Simulation summary

| compound | symmetry | system | functional | remark | computed band gap [eV] | measured |
|---|---|---|---|---|---|---|
| 1T-TiTe2 | P-3m1, trigonal | +4.5% shear, axes [1-100] and [11-20] | HSE06+D3(BJ) | - | 0.00 | unstrained TiTe2 (P-3m1): band gap = 0 eV (metallic, no gap) |
| TaAs | R3m, rhombohedral | - | r²SCAN | - | 0.00 | - |
| zinc blende AlN | - | - | DFT-LDA | - | 3.20 | band gap = 5.34 eV (zinc blende, indirect) |
| LaNiSi | I41md | - | r2SCAN+rVV10 | - | 0.00 | band gap = 0 eV (a metal, no gap) |
| antiperovskite Mn3PtN | Pm-3m | - | BEEF-vdW | not the ground state | 0.00 | - |
| AgCo7 | P4/mmm, tetragonal | - | r²SCAN | - | 0.00 | - |
| MgCa2F6 | P-31m, trigonal | - | GLLB-SC | doubtful: the differences between the cells may be largely numerical noise or rounding | 12.57 | - |
| LaNbO4 | I41/amd, tetragonal | - | r²SCAN | - | 4.70 | LaNbO4 (C2/c): optical gap = 4.35 eV (from a fit that allows for excitons, at an unstated temperature, by diffuse reflectance, on a powder) |
| Ca4AlCo3O10 | Cm | - | HSEsol | - | 0.00 | - |
| Ca2Y2AgAuTe6 | Amm2, orthorhombic | +2% (001) biaxial strain | r²SCAN | - | 1.10 | - |
| RbLiPtF6 | P312, trigonal | - | SOGGA | - | 2.71 | - |
| Pd2AgAs | Fm-3m, cubic | - | HISS | - | 0.00 | - |
| orthorhombic Ba2SiO4 | - | - | DD-RSH-CAM+SOC | - | 8.22 | - |
| La4Co3IrGe4 | I-42m | - | HSE | - | 0.00 | - |
| Ti5TaIr2 | P-4m2, tetragonal | - | GGA-PBEsol | - | 0.00 | - |
| PdNiGe | P4/nmm, tetragonal | +0.75% (110) biaxial strain | r²SCAN | - | 0.00 | - |
| chalcopyrite ZnSiAs2 | I-42d, tetragonal | under 0.5 GPa pressure | PBEsol+D3 | - | 0.97 | ZnSiAs2 (I-42d) at ambient pressure: band gap = 1.7 eV |
| Sn2HfGeAs4 | Cm, monoclinic | - | GGA-PBEsol | - | 0.16 | - |
| 3R-MoS2 | R3m | - | B1WC | - | 1.64 | - |
| Al2TeS2 | Cc, monoclinic | - | GGA-PBEsol | - | 1.09 | - |
| RuRhGa2 | P4/mmm, tetragonal | - | HSE12s | - | 0.00 | - |
| K3H2F | P-3m1, trigonal | - | r2SCAN0 | - | 5.62 | - |
| open-framework Si (Si24) | - | +0.5% (010) biaxial strain | mBJ | - | 1.15 | unstrained Si (open-framework Si24, Cmcm): band gap = 1.3 eV (quasidirect) |
| NiCuTe | F-43m, cubic | -2% (001) biaxial strain | HSE | - | 0.00 | - |